DFT results

At the DFT-r2SCAN level, MoLi$_{4}$O$_{5}$ (space group Cc, monoclinic) shows a volume per atom of 8.8 Å³/atom. Experimentally, MoLi4O5 (P-1) has a volume of 8.91 Å³/atom (diffraction). According to DFT-r2SCAN, RuTc$_{2}$C (space group P$\bar{6}$m2, hexagonal) has a net spin moment of 0.00 μ_B/atom. According to DFT-r2SCAN, CsV$_{3}$O$_{12}$Se$_{2}$ (space group P6$_{3}$, hexagonal) (remark: without LO-TO splitting) has a top zone-centre optical mode of 974 cm⁻¹. According to DFT-r2SCAN, ZnCaK$_{4}$Se$_{4}$ (space group I222, orthorhombic) has a calculated Kane energy E$_{P}$ of the lowest direct interband transition of 1.82 eV. At the DFT-r2SCAN level, TlNa$_{3}$F$_{6}$ (space group R3, rhombohedral) shows an energy above the convex hull of competing phases of 3 meV atom⁻¹. At the DFT-r2SCAN level, ThCr2Si2-type Co$_{2}$LaSi$_{2}$ shows a cohesion energy of 5.19 eV/atom. At the r2SCAN+rVV10, for the best-conducting or the mean polarisation level, TlAgO2 (space group R-3m) shows a photon energy at which the imaginary part of the interband dielectric function reaches 1 (highest-conductivity polarization or polarization average) of 2.05 eV. According to r2SCAN+rVV10, Ba3In2As4 (space group C2/c) has a calculated E$_{g}$^dir of 1.15 eV. According to r2SCAN+rVV10, Se$_{6}$Br$_{2}$ (space group C2, monoclinic) has a net spin moment of 0.00 μ_B/atom. According to DFT-r2SCAN, CuPt$_{3}$As$_{8}$ (space group R$\bar{3}$, rhombohedral) has a net spin moment of 0.00 μ_B/atom. According to r2SCAN+rVV10, cubic perovskite rubidium calcium tribromide has a mass density of 3.40 g cm⁻³, an energy above the convex hull of competing phases of 40 meV atom⁻¹ and a cohesion energy of 3.68 eV/atom. At the DFT-HSE06 level, disodium peroxide (space group P$\bar{6}$2m, hexagonal) shows a calculated E$_{g}$^dir of 4.41 eV. According to DFT-r2SCAN, SrPd3Zn2 (space group P6/mmm) has a line resistivity at 8 nm linewidth and 300 K (square cross-section, r2SCAN) of 9.2 μΩ-cm. At the r2SCAN+rVV10 level, silicon(IV) selenide (space group P2$_{1}$/c, monoclinic) shows a volume per atom of 26.6 Å³/atom. When SiSe2 (Ibam) is measured, the volume is 28.25 Å³/atom (diffraction). According to DFT-PBEsol, Ga$_{10}$Tl$_{2}$Cu$_{3}$ (space group I4/mmm, tetragonal) has a net spin moment of 0.00 μ_B/atom. At the DFT-HSE06 level, vacancy-ordered double perovskite Cs2GeCl6 (space group Fm-3m) shows a volume per atom of 32.1 Å³/atom. When it is measured, the volume is 29.56 Å³/atom (diffraction). At the r2SCAN+rVV10 level, NbOF3 (space group Cmcm) shows a volume per atom of 12.8 Å³/atom. At the r2SCAN, quasi-harmonic to first order level, BeNa$_{24}$Te$_{7}$F$_{12}$ (space group P$\bar{4}$3m, cubic) shows an α$_{V}$/3 at room temperature (r2SCAN) of 33.1 ppm/K, an average Grüneisen parameter at room temperature (r2SCAN) of 1.63 and a constant-volume thermal pressure coefficient at room temperature from the r2SCAN functional of 3.29 MPa/K. According to DFT-r2SCAN, Os$_{2}$LaBaN$_{4}$ (space group I4/mmm, tetragonal) has a net spin moment of 0.00 μ_B/atom. At the DFT-r2SCAN level, HgTi$_{3}$N (space group Pm$\bar{3}$m, cubic) shows a calculated E$_{g}$ of 0.00 eV. At the r2SCAN+D4 level, mercury diiodide (space group P$\bar{3}$m1, trigonal) shows a volume per atom of 37.0 Å³/atom. Experimentally, HgI2 (P42/nmc) has a volume of 39.67 Å³/atom (200 K, diffraction). At the linear response in PBEsol level, Al$_{2}$Ir$_{3}$Ac (space group P6/mmm, hexagonal) shows an EPC constant λ of 0.88. According to r2SCAN+D4, lutetium oxide iodide (space group P4/nmm, tetragonal) has a formation enthalpy of -2.95 eV/atom. According to DFT-HSE06, cotunnite-type strontium dihydride has a calculated E$_{g}$ of 4.14 eV.